quartz-type BPO4 by PBE → net magnetization 0.0 μB/atom
Ni3Co3Hf2Si4 [P6/mmm] by r²SCAN (remark: the magnetic order is undecided) → net magnetization 0.0 μB/atom
HfLaCsO4 [Pnma] by HSEsol → net magnetization 0.0 μB/atom
LuNa3Br6 [P-31c] by PBE → net magnetization 0.0 μB/atom
Co7Al [Im-3m] by r²SCAN → net magnetization 1.6 μB/atom
ReWV2B4 [Imm2] by PBE → net magnetization 0.0 μB/atom
Sm2Y2BiSb [I4mm] by r²SCAN (remark: 4f moments left out) → net magnetization 0.5 μB/atom
RbICl2 [R-3m] by r2SCAN+rVV10 → net magnetization 0.0 μB/atom
SiO2 [C2/c] by PBE → net magnetization 0.0 μB/atom
CuIr3Ti2Hf3 [P6_3/mcm] by r²SCAN → net magnetization 0.0 μB/atom
CrFe2NiO6 [R3] by r²SCAN → net magnetization 0.0 μB/atom
Eu2BeSi3 [P6/mmm] by r²SCAN → net magnetization 2.4 μB/atom
CrNa2Se2 [C2/m] by r²SCAN → net magnetization 0.0 μB/atom
W2YLiO8 [P2] by r²SCAN → net magnetization 0.0 μB/atom
LaFe3Si2 [P6/mmm] by r²SCAN → net magnetization 0.0 μB/atom
Mn5Cl12 [P-1] by r2SCAN+U (remark: the magnetic order is undecided) → net magnetization 1.4 μB/atom
AuCuSe4 [P2_1/m] by r²SCAN → net magnetization 0.0 μB/atom
Ga8O11 [P2_1/m] by r²SCAN → net magnetization 0.0 μB/atom
Cr3MoSe6 [R-3] by r²SCAN → net magnetization 0.0 μB/atom
Zn4N2ICl [Pmn2_1] by r2SCAN+rVV10 → net magnetization 0.0 μB/atom
PdTlF6 [P4_2/m] by r²SCAN → net magnetization 0.0 μB/atom
VFeO3 [P6_3/mmc] by r2SCAN+rVV10 → net magnetization 0.7 μB/atom; vs measured: VFeO3 (phase not stated): saturation moment per atom 0.03 μB (4.2 K, at 11 kG, weak net moment, vibrating coil magnetometer)
Cu2USi2 [I4/mmm] by r²SCAN → net magnetization 0.0 μB/atom; vs measured: saturation moment per atom 0.31 μB (single crystal, 4.2 K, magnetisation)
Ra2CsSbBr2 [P-3m1] by r2SCAN+rVV10 → net magnetization 0.0 μB/atom
ScHSe [P-6m2] by r²SCAN → net magnetization 0.0 μB/atom
Co2O3 [C2/m] by r2SCAN+U → net magnetization 0.0 μB/atom
TaTiLaO6 [P-31c] by HSE06 → net magnetization 0.0 μB/atom
Na10Ba2O7 [Cm] by r²SCAN → net magnetization 0.0 μB/atom
KCu2ClF5 [Ima2] by r2SCAN+rVV10 → net magnetization 0.0 μB/atom
RuC2N2 [P4_2/mnm] by r²SCAN → net magnetization 0.0 μB/atom
Zr2SiOS2 [P4/nmm] by PBE → net magnetization 0.0 μB/atom
ReLiO4 [P-43m] by PBE → net magnetization 0.0 μB/atom